First-principles data

According to r2SCAN meta-GGA, Cd1 Pb2 Pd2 Pt1 [#65] (no spin) has a volume per atom of 21.7 A^3/atom.
At the r2SCAN meta-GGA level, F2 S3 Sn1 Sr2 [#62] shows a volume per atom of 21.0 A^3/atom. In the lab, it shows a volume of 20.79 Å³/atom (diffraction).
According to r²SCAN+rVV10, ordered SnSe0.5S0.5 [#31] has a volume per atom of 25.9 A^3/atom.
According to r²SCAN+rVV10, Al1 Sb1 Te1 Zn1 [#31] has a volume per atom of 28.7 A^3/atom.
At the r2SCAN meta-GGA level, H5 Na2 Pd1 [#123] shows a volume per atom of 11.7 A^3/atom.
At the r2SCAN meta-GGA level, Al3 Ba4 K1 Sb1 Zn2 [#187] shows a volume per atom of 31.5 A^3/atom.
According to r2SCAN meta-GGA, H6 Na1 Re1 Zr1 [#216] has a volume per atom of 8.6 A^3/atom.
According to DFT (PBE), Bi3 Hg1 Rh2 [#42] has a volume per atom of 22.6 A^3/atom.
According to r2SCAN meta-GGA, Ag1 Ge1 In1 Se4 [#62] has a volume per atom of 25.6 A^3/atom.
According to r2SCAN meta-GGA, C1 Cd1 Th3 [#221] has a volume per atom of 26.4 A^3/atom.
According to r2SCAN meta-GGA, Ca2 O4 Ti1 [#61] has a volume per atom of 12.4 A^3/atom.
At the r2SCAN meta-GGA level, BaCu2Sb4 [I4/mmm] shows a volume per atom of 29.6 A^3/atom.
At the r2SCAN meta-GGA level, I1 Mo1 O6 Tl1 [#33] shows a volume per atom of 16.2 A^3/atom.
According to r²SCAN+rVV10, Cl2 N3 Sc1 [#2] has a volume per atom of 18.7 A^3/atom.
According to r²SCAN+rVV10, B7 H8 Li2 N5 [#1] has a volume per atom of 8.8 A^3/atom.
According to r2SCAN meta-GGA, TbPd2PtSi [P4mm] has a volume per atom of 17.7 A^3/atom.